DFT results

trigonal FeV2 (P-3m1), at 5 GPa | WC | electronic DOS in a window of about ±0.2 eV centered on the Fermi energy: 0.587 states/eV per atom
cubic V3Zr (Fm-3m), on the lattice of TiV3 | r²SCAN | electronic DOS in a window of about ±0.2 eV centered on the Fermi energy: 1.425 states/eV per atom | mean Fermi speed: 3.806 10⁵ m/s | orientationally averaged unscreened plasma frequency: 6.464 eV | bulk resistivity × MFP, directional mean: 5.103 10⁻¹⁶ Ω m²
tetragonal Sc2AgAsSe2 (I-4m2), +2% uniaxial strain along [100] | r²SCAN | static dielectric constant κ: 10.1
tetragonal W2Nb3 (I4/mmm) | PBEsol | single-crystal elastic constant C33: 365.2 GPa | single-crystal elastic constant C44: 55.77 GPa | Hill-averaged Poisson ratio: 0.361 | longitudinal wave speed cL in a polycrystal: 5.044 km s⁻¹ | isotropic aggregate VS: 2.350 km s⁻¹ | θD from elastic constants: 308.4 K
orthorhombic ordered Hf0.2Zr0.8 (Immm), +2% biaxial strain in the (010) plane | r²SCAN | distance from Zr to its farthest first-shell neighbor: 3.393 Å | strain perpendicular to the (010) plane: -1.256 %
tetragonal IrGe (P4/nmm) | r²SCAN | cell volume per atom: 15.1 Å³/atom [lab value: IrGe (Pnma): volume = 15.37 Å³/atom (diffraction)]
tetragonal InZnBa2 (P4/mmm) | HSE06 | E_f: -0.30 eV per atom
tetragonal AlAgSiTe4 (I-4) | PBEsol | θD from elastic constants: 202.0 K
WV (Fd-3m) | r²SCAN | mass per unit volume: 13.38 g/cm3 | mean nearest-neighbour (NN) spacing: 2.665 Å | lattice parameter a: 6.155 Å | mean V-site bond distance (CN = 8): 2.665 Å
orthorhombic MgLi2I4 (Cmmm) | HISS+SOC | computed min. direct gap: 4.576 eV
In2SrF4 (I4/mmm) | rVV10 | bulk modulus: 30 GPa
rhombohedral BP (R-3m) | HSE03 (remark: doubtful: it includes the strain energy of another functional's geometry) | energy relative to zinc blende: 108.9 meV/atom